Simulation summary

Compound & Space group & System & Theory & Remark & Result & observed \\
\hline
CaAg2La & Fm-3m & - & OFR2 & - & density of states within about 0.2 eV of the Fermi level 0.777 states/eV per atom; mean Fermi velocity 4.224 10⁵ m/s & - \\
Re3Ga & Fm-3m & - & HISS & - & density of states within about 0.2 eV of the Fermi level 0.631 states/eV per atom; shear modulus (Hill average) 110.7 GPa; Young's modulus (Hill average) 300.6 GPa; elastic constant C11 445.1 GPa; elastic constant C12 303.5 GPa; elastic constant C44 149.5 GPa & - \\
MoAl7 & P2/m & - & BEEF-vdW & - & density of states within about 0.2 eV of the Fermi level 0.516 states/eV per atom & - \\
Ta3Ru & Fm-3m & - & WC & - & density of states within about 0.2 eV of the Fermi level 0.605 states/eV per atom; mean Fermi velocity 5.113 10⁵ m/s & - \\
CaCu4In & F-43m & -0.75% axial strain in the [001] direction & r2SCAN+D3(BJ) & - & density of states within about 0.2 eV of the Fermi level 0.442 states/eV per atom & - \\
V2RhGa & P4/mmm & - & DFT-PBEsol & - & density of states within about 0.2 eV of the Fermi level 1.064 states/eV per atom; Drude plasma energy (mean over directions) 5.484 eV; Drude plasma energy (in the basal plane) 5.856 eV; Drude plasma energy (along c) 4.653 eV; resistivity times mean free path, ρλ (mean over directions) 6.423 10⁻¹⁶ Ω m²; resistivity times mean free path, ρλ (in the basal plane) 5.596 10⁻¹⁶ Ω m² & - \\
PtAl4 & R-3m & on the lattice of NiAl4 & DFT (LDA) & - & density of states within about 0.2 eV of the Fermi level 0.352 states/eV per atom & - \\
NbPd6Sn & P4/mmm & - & WC & - & density of states within about 0.2 eV of the Fermi level 0.577 states/eV per atom & - \\
SrPtGe2Si & I4mm & - & r2SCAN+rVV10 & - & density of states within about 0.2 eV of the Fermi level 0.321 states/eV per atom & - \\
Ni2Cu3 & R-3m & - & DFT-PBEsol & - & density of states within about 0.2 eV of the Fermi level 0.670 states/eV per atom; spin polarisation near the Fermi level -12.92 %; largest spin moment on one atom 0.165 μB & - \\
Cu2Sb-type MnAlGe & - & at a pressure of 15 GPa & r2SCAN+rVV10 & - & density of states within about 0.2 eV of the Fermi level 0.276 states/eV per atom; spin polarisation near the Fermi level 30.50 %; largest spin moment on one atom 2.292 μB & MnAlGe (Cu2Sb type, P4/nmm) at ambient pressure: ordered moment = 1.7 μB (for Mn, M(I) site) \\
ZnPtSb & F-43m & - & DFT-r2SCAN & - & density of states within about 0.2 eV of the Fermi level 0.329 states/eV per atom; mean Fermi velocity 9.711 10⁵ m/s; Drude plasma energy (mean over directions) 6.672 eV; resistivity times mean free path, ρλ (mean over directions) 11.67 10⁻¹⁶ Ω m² & - \\
Au2CuSn & P4/mmm & - & DFT-r2SCAN & - & density of states within about 0.2 eV of the Fermi level 0.295 states/eV per atom; mean Fermi velocity 10.94 10⁵ m/s; Drude plasma energy (mean over directions) 7.954 eV; Drude plasma energy (in the basal plane) 7.812 eV; Drude plasma energy (along c) 8.231 eV; resistivity times mean free path, ρλ (mean over directions) 9.358 10⁻¹⁶ Ω m² & - \\
Sc3N2 & R-3m & - & N12 & - & density of states within about 0.2 eV of the Fermi level 0.584 states/eV per atom & - \\
SrLuPt2Ga2 & P-3m1 & - & r2SCAN+SOC & - & density of states within about 0.2 eV of the Fermi level 0.448 states/eV per atom & - \\
WC-type TaC & P-6m2 & - & OFR2 & - & density of states within about 0.2 eV of the Fermi level 0.838 states/eV per atom; mean Fermi velocity 3.651 10⁵ m/s & - \\
Ru & - & -1.5% axial strain in the [11-20] direction & DFT-r2SCAN & - & density of states within about 0.2 eV of the Fermi level 0.769 states/eV per atom; mean Fermi velocity 6.829 10⁵ m/s; uniaxial stress, positive in tension -8.514 GPa & - \\
PtSi & C2/m & - & vdW-DF3-opt2 & - & density of states within about 0.2 eV of the Fermi level 0.299 states/eV per atom; mean Fermi velocity 10.62 10⁵ m/s & - \\
Ca2HfNbN4 & P2/m & - & r2SCAN+rVV10 & - & density of states within about 0.2 eV of the Fermi level 0.213 states/eV per atom & - \\
Au2P2TeSe3 & P1 & - & vdW-DF-cx & - & density of states within about 0.2 eV of the Fermi level 0.255 states/eV per atom & - \\
Er2In2S & R-3m & - & DFT-r2SCAN & - & density of states within about 0.2 eV of the Fermi level 2.300 states/eV per atom; spin polarisation near the Fermi level -72.83 %; largest spin moment on one atom 2.576 μB & - \\
FeCu2Zn4 & I4/mmm & - & DFT (LDA) & doubtful: the run may have ended in a false, metastable or unconverged electronic or spin state & density of states within about 0.2 eV of the Fermi level 0.797 states/eV per atom; largest spin moment on one atom 0.000 μB & - \\
YNiLiSi2 & I-4m2 & - & mBEEF & - & density of states within about 0.2 eV of the Fermi level 0.392 states/eV per atom & - \\
Pd & - & - & SG4 & - & density of states within about 0.2 eV of the Fermi level 2.204 states/eV per atom; mean Fermi velocity 2.971 10⁵ m/s; Drude plasma energy (mean over directions) 7.456 eV; resistivity times mean free path, ρλ (mean over directions) 4.078 10⁻¹⁶ Ω m² & plasma energy = 5.46 eV (Drude fit by eye to infrared optical constants) \\